According to r2SCAN+rVV10, SrMgSnS4 (Ama2) has an E_f of -1.41 eV per atom. According to r2SCAN+U, Mg2(BO3)F (Pna21) has a D_calc of 3.13 g/cm^3. According to PBE, TaFeO₄ (P2/c) has an atomic volume of 11.2 Å³/atom. At the r2SCAN with independent particles and HSE06's gap level, Li₂SiO₃ (C2/m) (gap: HSE06, wavelength: 157, thickness: 500) shows an electronic contribution to the relative permittivity at the independent-particle level of 2.84. According to r2SCAN+D4, PCl₃ (P1̄) has an atomic volume of 28.2 Å³/atom. At the r2SCAN+rVV10 level, H₃OF (Pnma) shows a D_calc of 1.72 g/cm^3, an energy above the convex hull of competing phases of 7 meV atom⁻¹ and a cohesive energy of the solid of 3.51 eV per atom. At the r2SCAN level, Zr2BeB3 (P6/mmm) shows an E_f of -0.87 eV per atom. At the HSEsol level, Be2SeS (Pna21) shows an atomic volume of 15.4 Å³/atom. According to PBE, NiSc₂Ge (Pmn2₁) has an E_f of -0.69 eV per atom. At the PBE level, Sr₂NI (R3̄m) shows an E_f of -1.09 eV per atom. According to r2SCAN, RhZrAs (F4̄3m) has a D_calc of 7.98 g/cm^3, an energy above the convex hull of competing phases of 9 meV atom⁻¹ and a cohesive energy of the solid of 5.82 eV per atom. At the PBE level, YbRbI₃ (Pnma) shows an atomic volume of 43.9 Å³/atom. At the r2SCAN level, ReHfBa₂O₆ (P4/mmm) shows an E_f of -2.98 eV per atom. At the r2SCAN level, FeMn₂AgSe₄ (I4̄2m) shows a magnetic moment of 0.00 μB per atom. At the HSE06 level, CsNb2Cl7 (Fdd2) shows a magnetic moment of 0.00 μB per atom. According to r2SCAN+rVV10, Ag3Au5S4 (P1) has a computed bandgap energy of 0.61 eV. According to HSE06, CuBr (I4/m) has a computed minimum direct band gap of 1.89 eV. In experiments on CuBr (cubic, F-43m), the band gap is 2.94 eV (293 K). At the r2SCAN+rVV10 level, BeCs₂Te₂ (Ibam) shows a magnetic moment of 0.00 μB per atom. At the r2SCAN+rVV10 level, EuLuAgTe3 (Cmcm) (remark: the magnetic order is undecided) shows a maximum local magnetic moment of 6.93 μB, a Js of 0.47 T and an E(lowest non-FM order) − E(FM) of 1 meV per magnetic atom. According to r2SCAN, PbBaLi₂O₄ (I4̄2m) has an E_f of -1.90 eV per atom. According to r2SCAN, Ba2ThSnO6 (C2/m) has a computed bandgap energy of 4.84 eV. At the r2SCAN+rVV10 level, Cs₃I₃O₈ (Cm) shows an atomic volume of 20.8 Å³/atom. At the HSE06 level, BaF₂ (P6̄) shows a magnetic moment of 0.00 μB per atom. According to r2SCAN+U+rVV10 fit to orders, Monte Carlo, NiTlCl₃ (Pm3̄m) has a T_N (fit to magnetic configurations) of 365 K. In the lab, NiTlCl3 (P63/mmc) shows a Néel temperature of 13 K (magnetic susceptibility). At the r2SCAN+U level, rutile CrO2 (P42/mnm) (element: Li) shows a mean binding energy of lithium atoms occupying interstitial voids of 3.00 eV per atom, a V_avg for Li intercalation of 3.00 V, a volume increase of the Li-filled structure relative to the unfilled host of 16.7 %, a moles of Li atoms taken up per mole of host formula units of 1 and an energy of the Li-filled structure relative to competing phases of 101 meV atom⁻¹. According to r2SCAN+rVV10, KRbSe (Pnma) has an atomic volume of 35.1 Å³/atom. According to r2SCAN+U, FeRbOF₂ (Ima2) has a magnetic moment of 0.00 μB per atom. According to HSE06, NiSe6I2 (P-1) has a computed minimum direct band gap of 1.45 eV. At the r2SCAN (on a learned potential's structures, which DFT didn't relax again where its forces were small, with any size correction from that potential's own relaxations) level, ZnNa₂SiO₄ (Pc) (ion: Na, by: vacancy, directions: 1) shows a V_Na hopping barrier E_mig for the easiest percolating pathway of 0.30 eV. At the r2SCAN level, WIrPt2 (Pmmn) shows an E_f of -0.23 eV per atom. According to PBE, MoNaK₂F₆ (Fm3̄m) has an atomic volume of 16.2 Å³/atom. Experiment gives it a volume of 15.36 Å³/atom (diffraction). At the r2SCAN level, BeLi₂O₂ (Fdd2) shows a D_calc of 2.50 g/cm^3, an energy above the convex hull of competing phases of 85 meV atom⁻¹ and a cohesive energy of the solid of 4.83 eV per atom.